FeTi (Pm-3m) was studied in PET-OMATPES (a learned potential that was trained on r²SCAN), at its own relaxed structure and not DFT's, where its volume per atom equals 13 A^3/atom. As measured, FeTi (Pm-3m) has a volume of 13.18 Å³/atom (diffraction). Within HSEsol, o-C<sub>3</sub>Fe<sub>7</sub> (Pnma) is found to have a volume per atom of 9 A^3/atom. In the lab, C3Fe7 (Pnma) shows a volume of 9.31 Å³/atom (diffraction). Within vdW-DF2, Au<sub>2</sub>K<sub>2</sub>S<sub>4</sub>Sn (P-1) is found to have a volume per atom of 30 A^3/atom. As measured, it has a volume of 26.85 Å³/atom (diffraction). Within LAK, rhombohedral Sb<sub>2</sub>Te<sub>3</sub> (R-3m) is found to have a volume per atom of 37 A^3/atom. As measured, it has a volume of 31.97 Å³/atom (302 K, diffraction). BN (F-43m) was studied in r²SCAN, at 300 K with vibrations, where its volume per atom equals 6 A^3/atom. In the lab, BN (F-43m) shows a volume of 5.91 Å³/atom (diffraction). antifluorite K<sub>2</sub>Se was studied in RPBE, where its volume per atom equals 41 A^3/atom. In experiments on K2Se (Fm-3m), the volume is 37.69 Å³/atom (diffraction). InNbO<sub>4</sub> (P2/c) was studied in LDA, where its volume per atom equals 12 A^3/atom. Experimentally, it has a volume of 11.96 Å³/atom (diffraction). Within BLYP, Ba<sub>3</sub>Dy<sub>2</sub>P<sub>4</sub>S<sub>16</sub> (Pbcn) is found to have a volume per atom of 28 A^3/atom. Experimentally, Ba3Dy2P4S16 (Pbcn) has a volume of 24.72 Å³/atom (293 K, diffraction). cubic BH<sub>4</sub>Rb (F-43m) was studied in vdW-DF3-opt2, where its volume per atom equals 13 A^3/atom. Within r²SCAN+rVV10, YbAl2 (Fd-3m) is found to have a volume per atom of 20 A^3/atom. CeNi2Al3 (P6/mmm) was studied in vdW-DF-cx, where its volume per atom equals 16 A^3/atom. B<sub>8</sub>Ce<sub>15</sub>N<sub>25</sub> (R-3c) was studied in LDA, where its volume per atom equals 12 A^3/atom. Experimentally, it has a volume of 13.38 Å³/atom (diffraction).